Q: What does PBEsol give for S substituting for Te (STe) (next to 3 Pt) in PtPdTe4 [P-3m1, no. 164] (substituted fraction x = 1/16)?
A: The lattice constant a is 4.008 Å, the lattice constant c is 10.24 Å, the mean distance from the doped site to its 3 nearest neighbours is 2.480 Å and the change in volume per atom is -1.491 %.

Q: What does PBE give for Al5Sb4Bi [I-4m2]?
A: The lattice constant a is 4.427 Å and the lattice constant c is 31.36 Å.

Task: estimate the PBE result for rutile VO2 [P42/mnm, no. 136].
Answer: lattice constant a 4.588 Å, lattice constant c 2.843 Å, density 4.603 g/cm³, mean distance to the nearest neighbour 1.925 Å and shortest distance between two atoms 1.925 Å
Experimentally, it has a = 4.517, c = 2.872 Å (diffraction) and a density of 4.65 g/cm³ (C4 (rutile type)).

Q: What does r2SCAN+D3(BJ) give for SnSSe [Cm, no. 8]?
A: The lattice constant a is 13.79 Å, the lattice constant b is 3.745 Å, the lattice constant c is 8.953 Å, the density is 5.142 g/cm³, the mean distance to the nearest neighbour is 2.614 Å and the β of the conventional cell is 105.7 °.

Q: What does r2SCAN give for face-centered cubic La?
A: The lattice constant a is 5.281 Å, the density is 6.264 g/cm³, the mean distance to the nearest neighbour is 3.734 Å and the shortest distance between two atoms is 3.734 Å.
Experiment gives it a = 5.296 Å (β fcc, phase stable above 330 C) and a density of 6.17 g/cm³ (β, 293 K).

Q: What does PBEsol give for Rb substituting for Ba in BaSrNiWO6 [F-43m] (1 in 4)?
A: The lattice constant a is 7.898 Å, the mean distance from the doped site to its 12 nearest neighbours is 2.828 Å and the change in volume per atom is -1.214 %.

Task: estimate the PBE result for CsRb [P4/mmm, no. 123].
Answer: lattice constant a 5.755 Å and lattice constant c 6.181 Å

Q: What does rev-vdW-DF2 give for GeSb2Te4 [R3m, no. 160]?
A: The lattice constant a is 4.282 Å and the lattice constant c is 41.21 Å.

Task: estimate the r2SCAN result for Sb substituting for Si (site 2 of 2) in SnSi3O8 [Cmmm] (1 in 6).
Answer: lattice constant a 6.214 Å, lattice constant b 6.450 Å, lattice constant c 5.775 Å, mean distance from the doped site to its 6 nearest neighbours 2.066 Å and change in volume per atom 9.398 %

Q: What does rVV10 give for In substituting for Mo (InMo) (next to 2 S and 4 Te) in Mo2SSeTe2 [Cm, no. 8] (with 25% indium)?
A: The lattice constant a is 28.21 Å, the lattice constant b is 3.482 Å, the lattice constant c is 6.061 Å, the mean distance from the doped site to its 6 nearest neighbours is 2.822 Å and the change in volume per atom is 5.332 %.

Q: What does PBEsol give for HfPt2Se5Te [Cm, no. 8]?
A: The lattice constant a is 18.69 Å, the lattice constant b is 3.742 Å, the lattice constant c is 5.984 Å, the density is 8.661 g/cm³, the mean distance to the nearest neighbour is 2.543 Å and the β of the conventional cell is 90.98 °.

Task: estimate the PBEsol result for substitutional Cu (CuPd) in face-centered cubic Pd (substituted fraction x = 1/27).
Answer: lattice constant a 3.864 Å, mean distance from the doped site to its 12 nearest neighbours 2.707 Å and change in volume per atom -0.680 %

Task: estimate the r2SCAN result for Sb substituting for Pb (SbPb) in Ag5Pb2O6 [P-31m, no. 162] (substituted fraction x = 1/4).
Answer: lattice constant a 6.035 Å, lattice constant c 6.282 Å, mean distance from the doped site to its 6 nearest neighbours 2.008 Å and change in volume per atom -0.293 %

Task: estimate the r2SCAN result for rutile GeO2.
Answer: lattice constant a 4.414 Å, lattice constant c 2.878 Å, density 6.197 g/cm³, mean distance to the nearest neighbour 1.881 Å and shortest distance between two atoms 1.881 Å
Experiment gives GeO2 (P42/mnm) a = 4.4, c = 2.9 Å (tetragonal) and a density of 6.286 g/cm³ (rutile, 293 K, X-ray).

Q: What does PBEsol give for Bi substituting for Nb (BiNb) in HfNbO4 [P-4m2, no. 115] (substituted fraction x = 1/4)?
A: The lattice constant a is 3.597 Å, the lattice constant c is 5.157 Å, the mean distance from the doped site to its 8 nearest neighbours is 2.411 Å and the change in volume per atom is 5.567 %.

Task: estimate the PBE result for EuPb3Te4 [Pm-3m].
Answer: lattice constant a 6.575 Å